{"compound": "Co2Fe4O9", "space_group": "P-3c1, no. 165", "system": "(0001) slab", "method": "DFT (r2SCAN)", "ionization potential [eV]": 7.0}
{"compound": "CdTe", "space_group": "P42/mnm, no. 136", "system": "(100) slab", "method": "r2SCAN+rVV10", "ionization potential [eV]": 5.7, "lab value": "CdTe (F-43m): ionisation energy 5.8 eV"}
{"compound": "LiZnP", "space_group": "F-43m, no. 216", "system": "(110) slab", "method": "DFT (r2SCAN)", "ionization potential [eV]": 4.2}
{"compound": "Cs3AuSn4", "space_group": "P-4m2, no. 115", "system": "(100) slab", "method": "DFT (r2SCAN)", "ionization potential [eV]": 1.6}
{"compound": "Fe3In2GaO9", "space_group": "P63/mcm, no. 193", "system": "(0001) slab", "method": "r2SCAN+U", "ionization potential [eV]": 5.7}
{"compound": "reidite (ZrSiO4)", "space_group": "I41/a, no. 88", "system": "(001) slab", "method": "DFT (r2SCAN)", "ionization potential [eV]": 7.7}
{"compound": "Y2O2(CN2)", "space_group": "Fmmm, no. 69", "system": "(113) slab", "method": "DFT (r2SCAN)", "ionization potential [eV]": 5.0}
{"compound": "CsAsTe", "space_group": "I-4, no. 82", "system": "(110) slab", "method": "r2SCAN+rVV10", "ionization potential [eV]": 3.9}
{"compound": "CdFe2SnO6", "space_group": "Pbcm, no. 57", "system": "(100) slab", "method": "r2SCAN+U", "ionization potential [eV]": 5.2}
{"compound": "Fe2O3", "space_group": "Cmc21, no. 36", "system": "(110) slab", "method": "r2SCAN+U", "ionization potential [eV]": 7.5, "lab value": "Fe2O3 (hematite (alpha, corundum type), R-3c): ionisation energy 6.6 eV (film, photoelectron spectroscopy)"}
{"compound": "TlBiTe2", "space_group": "R-3m, no. 166", "system": "(0001) slab", "method": "DFT (r2SCAN)", "ionization potential [eV]": 4.3}
{"compound": "BNO4", "space_group": "P21/c, no. 14", "system": "(100) slab", "method": "r2SCAN+rVV10", "ionization potential [eV]": 8.1}
{"compound": "Li2MnSn3O8", "space_group": "R-3m, no. 166", "system": "(10-11) slab", "method": "r2SCAN+U", "ionization potential [eV]": 4.9}
{"compound": "Ba2GeS4", "space_group": "Pnma", "system": "(001) surface", "method": "DFT (r2SCAN)", "ionization potential [eV]": 4.8}
{"compound": "SrF2", "space_group": "P4/nmm, no. 129", "system": "(101) slab", "method": "DFT (r2SCAN)", "ionization potential [eV]": 7.9, "lab value": "SrF2 (Fm-3m): ionisation energy 10.96 eV (printed as work function, Fermi energy plus half the gap)"}
{"compound": "CaPtW3O12", "space_group": "R-3, no. 148", "system": "(0001) slab", "method": "DFT (r2SCAN)", "ionization potential [eV]": 6.7}
{"compound": "MgAl2O4", "space_group": "R-3m, no. 166", "system": "(0001) slab", "method": "DFT (r2SCAN)", "ionization potential [eV]": 5.7}
{"compound": "CrTc2O2F7", "space_group": "C2/c, no. 15", "system": "(100) slab", "method": "r2SCAN+U", "ionization potential [eV]": 6.9}
{"compound": "MnTh2N4", "space_group": "I4/mmm, no. 139", "system": "(001) slab", "method": "DFT (r2SCAN)", "ionization potential [eV]": 3.1}
{"compound": "α-Bi2Mo3O12", "system": "(010) slab", "method": "r2SCAN+rVV10", "ionization potential [eV]": 7.7}
{"compound": "Fe6TeO12", "space_group": "R-3, no. 148", "system": "(10-11) slab", "method": "DFT (r2SCAN)", "ionization potential [eV]": 6.0}
{"compound": "alpha-PbO2-type MnF2", "system": "(111) slab", "method": "r2SCAN+U", "ionization potential [eV]": 6.3}
{"compound": "MgZn2Se3", "space_group": "Cmc21, no. 36", "system": "(100) slab", "method": "DFT (r2SCAN)", "ionization potential [eV]": 6.4}
{"compound": "SrMg2O3", "space_group": "Immm, no. 71", "system": "(010) slab", "method": "r2SCAN+rVV10", "ionization potential [eV]": 4.5}
{"compound": "Al3BC3", "space_group": "P63/mmc, no. 194", "system": "(10-10) slab", "method": "DFT (r2SCAN)", "ionization potential [eV]": 4.8}
{"compound": "CuPt-ordered InSb0.5As0.5", "space_group": "R3m, no. 160", "system": "(11-20) slab", "method": "r2SCAN+rVV10", "ionization potential [eV]": 4.9}
{"compound": "rock-salt SnSe", "space_group": "Fm-3m", "system": "(100) surface", "method": "r2SCAN+rVV10", "ionization potential [eV]": 4.0, "lab value": "SnSe (orthorhombic (GeS-type, Pnma)): ionisation energy 4.92 eV ((100) face, XPS secondary cut-off)"}
{"compound": "Ca2Tc3O8", "space_group": "C2/m, no. 12", "system": "(31-1) slab", "method": "DFT (r2SCAN)", "ionization potential [eV]": 4.6}
{"compound": "wurtzite HgSe", "system": "(11-20) slab", "method": "DFT (r2SCAN)", "ionization potential [eV]": 5.5, "lab value": "HgSe (F-43m): ionisation energy 5.8 eV (photoelectric threshold)"}
{"compound": "MnCH3PO3·H2O", "space_group": "Pnma, no. 62", "system": "(100) slab", "method": "r2SCAN+rVV10", "ionization potential [eV]": 4.3}
{"compound": "TeO3", "space_group": "Fddd", "system": "(111) surface", "method": "DFT (r2SCAN)", "ionization potential [eV]": 9.2}
{"compound": "Cs2BaSnTe4", "space_group": "I-42m", "system": "(110) surface", "method": "r2SCAN+rVV10", "ionization potential [eV]": 3.5}